Computed values

Compound & Symmetry & Case & lab value & Method & Remark & Highest optical phonon frequency at Γ [1/cm] \\
\hline
tetragonal WSi$_2$ & I4/mmm & under biaxial strain of -1.5% in the (100) plane & WSi2 (I4/mmm): highest zone-centre phonon = 450 cm⁻¹ (film, Raman scattering) & AM05 & without LO-TO splitting & 480 \\
ordered Mg$_{0.5}$Cd$_{0.5}$S & R3m & under biaxial strain of +2% in the (0001) plane & - & RPBE & without LO-TO splitting & 310 \\
Fe$_2$Pt$_3$CoNi$_2$ & Pmm2 & - & - & SevenNet-0 (machine-learned potential) & without LO-TO splitting & 198 \\
ZnTiO$_3$ & Pna2$_1$ & under biaxial strain of -1.5% in the (001) plane & - & rigid-ion Morse (force field) & doubtful; without LO-TO splitting & 839 \\
ordered TaAs$_{0.5}$P$_{0.5}$ & Imm2 & under uniaxial strain of +3% in the [010] direction & - & DFT-PBE & without LO-TO splitting & 376 \\
Mo$_2$Co$_3$Ni$_3$ & P4mm & - & - & SevenNet-0 (machine-learned potential) & without LO-TO splitting & 252 \\
CdCuSSe & Pmm2 & - & - & DFT-PBE & without LO-TO splitting & 286 \\
NiFePBr & - & 2D form, uniaxially strained in-plane by +1.6%, normal to a shortest lattice vector & - & DFT (LDA) & without LO-TO splitting & 450 \\
Ga5AlN6 & R3 & - & - & PET-OMat-S (machine-learned potential) & without LO-TO splitting & 671 \\
cubic Na$_2$S & - & under biaxial strain of -1.6% in the (001) plane & - & DFT (LDA) & without LO-TO splitting & 232 \\
HfSnS$_4$ & P-4m2 & - & - & vdW-DF & without LO-TO splitting & 354 \\
HgCd$_3$S$_2$Se$_2$ & P3m1 & - & - & DFT-r2SCAN & without LO-TO splitting & 285 \\
CaPbF$_4$ & R-3m & under biaxial strain of +2% in the (0001) plane & - & DFT-PBEsol & without LO-TO splitting & 320 \\
Zr3SiGe2O12 & P2 & - & - & MACE-MPA-0 (machine-learned potential) & without LO-TO splitting & 942 \\
B$_2$PN & P-4m2 & under biaxial strain of -2.4% in the (001) plane & - & DFT-PBEsol & without LO-TO splitting & 937 \\
MgZnO2 & R-3m & +1% uniaxial strain along [1-100] & - & PET-OMAD-S (machine-learned potential) & without LO-TO splitting & 531 \\
w-BN & - & under biaxial strain of +0.75% in the (0001) plane & unstrained BN (hexagonal, AA' stacking, P63/mmc): highest zone-centre phonon = 1367 cm⁻¹ (infrared spectroscopy) & PBE+D3(BJ) & without LO-TO splitting & 1113 \\
wurtzite ZnTe & P63mc & - & ZnTe (zinc blende, F-43m): highest zone-centre phonon = 177 cm⁻¹ (single crystal, 300 K, off-resonance Raman) & Stillinger-Weber (force field) & without LO-TO splitting & 280 \\
ordered Hg$_{0.5}$Zn$_{0.5}$S & P3m1 & - & - & optB88-vdW & without LO-TO splitting & 335 \\
SbGa2As3 & P3m1 & - & - & DFT-PBEsol & without LO-TO splitting & 269 \\
Nb$_2$PbS & Imm2 & - & - & SevenNet-0 (machine-learned potential) & without LO-TO splitting & 396 \\
cubic NbC & - & - & zone-centre TO phonon = 17 THz (zone-centre optical mode, TO and LO not distinguished) & SCAN & without LO-TO splitting & 521 \\
antiperovskite Sc3InN & Pm-3m & -1.5% biaxial strain in the (001) plane & - & DFT-PBE & without LO-TO splitting & 494 \\
Li$_2$MnN$_2$ & P-3m1 & uniaxial [1-100] strain of +1.5%, laterally clamped & - & DFT-PBEsol & without LO-TO splitting & 664 \\